DFT results

Formula & Symmetry & System & Theory & Remark & Calculated band gap [eV] & observed \\
\hline
Pd3Ag & No. 65 & - & r2SCAN & - & 0.00 & - \\
Ac2O3 & No. 164 & - & DD-PBE0 & - & 5.66 & - \\
CdZn3S3Te & P3m1 & - & DD-RSH-CAM & - & 1.56 & - \\
In3P2Bi & No. 119 & - & PBEsol+D3(BJ) & - & 0.00 & - \\
KZnSb & No. 129 & - & r2SCAN & - & 0.00 & - \\
Ti3MoRu2 & No. 65 & - & HSE06 & - & 0.00 & - \\
Sc4Al3N7 & No. 160 & - & r2SCAN & - & 0.69 & - \\
ScAu5 & No. 216 & cell parameters taken from YAu5 & PBEsol & - & 0.00 & - \\
wurtzite MgSe & P63mc & +0.75% uniaxial strain along [1-100] & LDA & - & 2.53 & unstrained MgSe (zinc blende, F-43m): band gap = 4.05 eV (300 K) \\
Sr2MgZn & P4/mmm & +1.12% shear strain between [100] and [001] & SCAN & - & 0.00 & - \\
K5ClI4 & No. 71 & - & RS-DDH & - & 6.39 & - \\
Zr3NiO & No. 63 & - & PBEsol & - & 0.00 & - \\
MoIn4 & No. 229 & - & HISS & - & 0.00 & - \\
InAl3P4 & No. 115 & - & GW (G₀W₀@HSE06) & - & 2.53 & - \\
Cu2SnSiS4 & I-42m & on the lattice of Cu2CoSiS4 & HISS & doubtful & 0.21 & - \\
antiperovskite Sc3InN & No. 221 & -2% [111] uniaxial strain & HSE06 & - & 0.00 & - \\
BaAgO2 & No. 123 & - & HSE12s+SOC & - & 0.00 & - \\
Pd3ZnO6 & No. 65 & - & r2SCAN & - & 0.29 & - \\
SrMg2N2 & No. 164 & biaxial ε_∥ = -1%, (0001) plane & PBEsol & - & 1.90 & - \\
BaTlS6I & No. 187 & - & WC & - & 0.00 & - \\
HfZr2S6 & No. 162 & - & HSE06+D3(BJ) & - & 1.43 & - \\
Ca3RhC4 & No. 12 & - & PBEsol & - & 0.00 & - \\
InGaN2 & No. 160 & - & HISS & - & 2.03 & In0.5Ga0.5N (alloy, wurtzite, P63mc): band gap = 1.75 eV (film, 295 K, optical absorption) \\
monoclinic As2Se3 & P21/c & +2.25% biaxial strain in the (010) plane & HSE12 & - & 2.38 & unstrained As2Se3 (P21/c): band gap = 2.1 eV (crystalline) \\
Na4CuNCl2 & Immm & - & HSE12s & - & 1.14 & - \\
Rb4Li2BiSb & No. 38 & +1.5% [001] uniaxial strain & evGW0@PBEsol & - & 1.16 & - \\
InGaS2Se & Cmc21 & -1.5% uniaxial strain along [010] & GW (G₀W₀@r2SCAN) & - & 2.52 & - \\
In2GaAs2Sb & No. 156 & +0.8% [0001] uniaxial strain & HSE06 & - & 0.00 & - \\
InGa2As3 & No. 12 & - & HISS & - & 0.88 & - \\
F & No. 12 & under 1.5 GPa & HSE06+D3 & - & 5.89 & - \\
MgTe & No. 136 & under 4 GPa & GW (G₀W₀@r2SCAN) & - & 1.56 & MgTe (phase not stated) at ambient pressure: band gap = 3.49 eV \\
ZrRu6Si4 & No. 187 & - & HSE06 & - & 0.00 & - \\